Calculated properties

formula & symmetry & system & functional & remark & result & measured \\
\hline
Si2GeP4 & P21/m & +4.5% uniaxial strain along [001] & DFT (r2SCAN) & - & E$_{strained}$ − E$_{unstrained}$ 9.818 meV per atom; σ (uniaxial, tension positive) 3.287 GPa & - \\
Sn2NbTiO6 & I4mm & +1.5% biaxial strain in the (001) plane & DFT-PBEsol & - & calculated VBM–CBM gap 0.00 eV & - \\
PtCoOSe & R3m & -1.2% biaxial strain in the (10-10) plane & DFT-PBE & - & unit-cell parameter c 19.76 Å; density 10.28 g/cm3; mean nearest-neighbor separation 2.062 Å; shortest O–neighbor distance in the first coordination shell 1.985 Å; distance from oxygen to the furthest atom in its first coordination sphere 2.058 Å; lattice strain perpendicular to the (10$\bar{1}$0) planes 1.545 % & - \\
PbTe & - & sheet & HSE06@PBE & - & electron affinity 3.03 eV & - \\
ordered PtGe$_{0.25}$Si$_{0.75}$ & Pm & -2.4% biaxial strain in the (100) plane & DFT (r2SCAN) & - & density of electronic states g(E) within roughly 0.2 eV on either side of the Fermi level 0.246 states/eV per atom; E$_{strained}$ − E$_{unstrained}$ 16.57 meV per atom; avg. in-plane stress (+ = tension) -6.902 GPa & - \\
Mg3ZnO4 & P4/mmm & at 20 GPa & PBE0+D3(BJ)-ATM & - & calculated min. direct gap 7.041 eV & - \\
GaAl$_2$As$_3$ & I$\bar{4}$m2 & on the lattice of GaAl2P3 & PET-MAD-S 1.6 (machine-learned potential) & - & elastic modulus C$_{44}$ 56.87 GPa & - \\
L12 PdCu3 & Pm-3m & - & LAK & - & cell volume per atom 13.3 Å^3/atom & volume = 12.56 Å³/atom (diffraction) \\
cubic caesium lead fluoride & - & - & MACE-MPA-0 (machine-learned potential) & without LO-TO splitting & highest Γ-point phonon frequency 133 1/cm & - \\
3C-metallic silver & - & - & DFT (LDA) & - & density of electronic states g(E) within roughly 0.2 eV on either side of the Fermi level 0.256 states/eV per atom; mean magnitude of the group velocity on the Fermi surface 14.37 10⁵ m/s; VRH shear modulus G 38.12 GPa; Hill Young's modulus E$_H$ 104.8 GPa; elastic modulus C$_{11}$ 165.9 GPa; elastic modulus C$_{12}$ 125.5 GPa & shear modulus = 30 GPa (bulk), Young's modulus = 83 GPa (bulk reference value), C11 = 123 GPa, C12 = 97.3 GPa \\
NbWTi2O8 & Cm & - & PET-MAD-S 1.6 (machine-learned potential) & - & cell volume per atom 12.4 Å^3/atom & - \\
Ti$_3$SnSe$_8$ & - & sheet & HSEsol & doubtful: the run may have ended in a false, metastable or unconverged electronic or spin state & electron affinity 5.51 eV & - \\
HfNiGe & F-43m & - & DFT (r2SCAN) & - & min. optical phonon freq. at Γ (imag. as negative) 199.0 1/cm & - \\
AgY$_3$S$_3$TeSe & P$\bar{6}$ & - & HSE06@PBE & - & calculated VBM–CBM gap 2.49 eV & - \\
ordered TiTa$_{0.5}$Nb$_{0.5}$N$_2$ & P2/m & +3.6% shear strain between [001] and [010] & DFT-PBE & - & calculated VBM–CBM gap 0.00 eV & - \\
CaTiO3 & I4/mcm & on the lattice of SrTiO3 & DFT-PBEsol & - & calculated VBM–CBM gap 2.12 eV & unstrained CaTiO3 (Pnma): band gap = 3.5 eV (powder) \\